First-principles data

Compound  Symmetry  System  Functional  Remark  Result  measured
NaCuBrI  P3m1  -  PET-OMat-S (machine-learned potential)  -  average volume per atom 31.7 Å^3/atom  -
Au2In2Sb  No. 164  -  PET-MAD-S 1.6 (machine-learned potential)  -  Voigt–Reuss–Hill shear modulus 10.99 GPa; Hill Young's modulus EH 31.26 GPa; elastic constant C11 82.41 GPa; elastic constant C12 64.05 GPa; elastic constant C13 58.12 GPa; elastic constant C33 81.76 GPa  -
NbVReMoB4  Cm  1 + 1 superlattice  r²SCAN  -  formation energy per atom -0.63 eV per atom  -
Ag2SiTeSe2  No. 36  -  LAK  -  electron band mass 0.16 m_0  -
ReAlSi  P4/nmm  -  SCAN  doubtful: it includes the strain energy of another functional's geometry  formation energy per atom -0.53 eV per atom  -
Er2SbSe  No. 166  -  r²SCAN  doubtful: the cells may be in different spin or electronic states, so their differences needn't come from the stated change  magnetic moment 1.26 μB per atom  -
PdCuTe2Se2  No. 3  2/2 superlattice  PBEsol  -  Debye temperature ΘD from the average sound velocity 221.1 K  -
Fr2ZnCdAs2  No. 187  1/1 superlattice  r2SCAN-L  -  average volume per atom 34.4 Å^3/atom  -
RuWO4  No. 113  2/2 superlattice  PBEsol  -  Voigt–Reuss–Hill shear modulus 108.6 GPa; Hill Young's modulus EH 289.7 GPa; Poisson's ratio νH in the Hill approximation 0.334; longitudinal acoustic velocity (polycrystalline average) 6.960 km s⁻¹; transverse wave speed cT in a polycrystalline solid 3.475 km s⁻¹; Debye temperature ΘD from the average sound velocity 526.1 K  -
Ca2Rh2SiGeN2  No. 11  2/2 superlattice  HLE17  -  computed bandgap energy 0.00 eV  -
Mg2HgAs2  No. 156  -  HSE06  -  density 6.112 g cm⁻³; average nearest-neighbour interatomic distance 2.718 Å; lattice parameter a 4.270 Å; lattice constant c 6.865 Å; mean bond length at the Hg site for 7-fold coordination 2.854 Å  -
Ga2Se2Te  No. 109  -  r2SCAN+rVV10  -  photon energy at which the absorption coefficient reaches 10 μm⁻¹ 2.791 eV; optical reflectivity at a wavelength of 589 nm 25.03 %; index of refraction at 589 nm 3.002; k at 589 nm 0.008; index of refraction at 193 nm 1.926; k at 193 nm 1.945  -
LaPd2SbAs  No. 129  -  PET-OMat-S (machine-learned potential)  -  bulk modulus B 99 GPa  -
HfGa2  P6/mmm  -  TM  -  D(E) averaged from about 0.4 eV below to about 0.4 eV above EF 0.211 states/eV per atom  -
TiCoSi  No. 62  -  r²SCAN  -  formation energy per atom -0.77 eV per atom  -
PtRhIn4  No. 59  2/2 superlattice  MS0  doubtful: the k-mesh, or the interpolation on it, may be too coarse  D(E) averaged from about 0.4 eV below to about 0.4 eV above EF 0.419 states/eV per atom  -
Ba2NiPtRu2Ge4  P-4m2  2 + 2 superlattice  SevenNet-0 (machine-learned potential)  doubtful: it relaxed to a cell whose proportions differ from the given one's by over 8%  average volume per atom 21.5 Å^3/atom  -
Cu4SnGeS2Te4  No. 25  1/1 superlattice  PET-OMat-S (machine-learned potential)  -  bulk modulus B 52 GPa  -
LiAuSe  Cmcm  -  PET-OMAD-S (machine-learned potential)  -  average volume per atom 24.4 Å^3/atom  -
HfMn4Zn  F-43m  -  WC  -  D(E) averaged from about 0.4 eV below to about 0.4 eV above EF 1.231 states/eV per atom  -
Mg2Au4AlGa  No. 187  2/2 superlattice  PET-OMAD-S (machine-learned potential)  -  bulk modulus B 103 GPa  -
Ti4CrWAl2Ga2  No. 10  2/2 superlattice  LDA  -  magnetic moment 0.23 μB per atom  -
NbCd3  No. 221  -  LDA  -  average volume per atom 18.5 Å^3/atom  volume = 18.72 Å³/atom (diffraction)
MnPd4Cu3  P4/mmm  -  LDA  -  D(E) averaged from about 0.4 eV below to about 0.4 eV above EF 0.535 states/eV per atom; spin polarisation of the electronic states near the Fermi level 19.25 %; largest single-site spin moment (m_max) 3.583 μ_B  -